Simulation summary

Crystal	Space group	System	Theory	Result	experiment
YC₃	Cmcm	-	DFT-r2SCAN	D_calc 4.47 g cm⁻³; cohesive energy E_c 6.84 eV atom⁻¹; N(E_F) 0.276 per eV per atom	-
LiHCO2·H2O	Amm2	-	vdW-DF3-opt2	D_calc 1.49 g cm⁻³; decomposition energy ΔE_d (compound minus competing phases) 89 meV atom⁻¹	-
PtSbP	P2₁3	-	HSE06+D3	V/N 18.0 A^3/atom	-
Na₂PdSn₂	I4₁/amd	-	r2SCAN, for the best-conducting or the mean polarisation	lowest plasmon energy for the electric field along the most conductive direction or averaged over directions 11.77 eV	-
Tl₂In	I4/mmm	-	r2SCAN with the coupling to phonons	electronic heat capacity coefficient γ_el (r2SCAN functional) 6.23 mJ/(mol K²)	-
Na₂Zn(N₃)₄	C2/m	-	HSE06, on the structure from r2SCAN, of the electrons alone, at long wavelengths	Δn (HSE06) 0.532; n_HSE06 1.587	-
ZnTiN₂	Pmc2₁	temperature: 300	DFT-r2SCAN	largest eigenvalue of κ_lat (r2SCAN, phonon BTE, T = 300 K) 35.30 W m-1 K-1; smallest eigenvalue of the κ_L tensor at 300 K (r2SCAN-BTE) 25.62 W m-1 K-1; ratio of κ_L in the most conductive direction to that in the least conductive at 300 K (Boltzmann transport, r²SCAN) 1.38; isotropic average of the lattice thermal conductivity tensor at 300 K without isotopic disorder (phonon Boltzmann equation, r2SCAN meta-GGA) 31.12 W m-1 K-1; r2SCAN BTE mode-averaged phonon linewidth normalized by frequency at 300 K 1.1 %; phonon MFP at 50% of cumulative κ_L at 300 K from the Boltzmann transport equation with r2SCAN 160.7 nm	-
Mg₂Ir₃Ge	P6₃/mmc	-	anisotropic Eliashberg theory in PBEsol	superconducting transition temperature from anisotropic Eliashberg theory 10.4 K	-
MoSe₂	R3m	-	HSE06+D3, of the electrons alone, at long wavelengths	refractive index anisotropy (Δn) 1.113; index of refraction 3.680	MoSe2 (2H, P63/mmc): refractive index 3.26 (at 400 nm, Kramers-Kronig reflectivity); MoSe2 (layered, uniaxial, P63/mmc): size of the birefringence 1.44 (at 1550 nm, optically negative, spectroscopic ellipsometry)
Na₃F₂	P3̄m1	-	DFT-PBE	net magnetic moment μ 0.00 μ_B/atom	-
LaCu₂Sn₂	P4/nmm	-	DFT-r2SCAN	formation enthalpy -0.50 eV atom⁻¹	-
Au3GaSb2	P-62m	-	r2SCAN+rVV10, for the best-conducting or the mean polarisation	lowest plasmon energy for the electric field along the most conductive direction or averaged over directions 12.22 eV	-